* iron silicide (Fe3Si) [No. 225], [001] axis strained uniaxially by -1.6%: PET-OMat-S (machine-learned potential) volume per atom 10.8 A^3/atom [experimental value: unstrained Fe3Si (Fm-3m): volume 11.24 Å³/atom (diffraction)]
* silver actinium scandium selenide (Ag2AcScSe4) [No. 10]: hybrid DFT (HSE06) volume per atom 25.4 A^3/atom
* Sn4SSeTe2 [No. 160]: optB88-vdW volume per atom 31.3 A^3/atom
* RuCu2Al [F-43m]: HSEsol volume per atom 12.3 A^3/atom
* yttrium hafnium niobium silicide (Y2HfNbSi2) [No. 115]: optB88-vdW volume per atom 21.6 A^3/atom
* Ir3Sn2Pb intermetallic [No. 155]: HSE12 volume per atom 19.6 A^3/atom
* GaInBP3 [No. 186], (0001) biaxial strain, ε = -1%: PET-OMAD-S (machine-learned potential) volume per atom 18.3 A^3/atom
* TaMo4 [I4/m], +1.2% biaxial strain in the (001) plane: DFT (r2SCAN) volume per atom 16.3 A^3/atom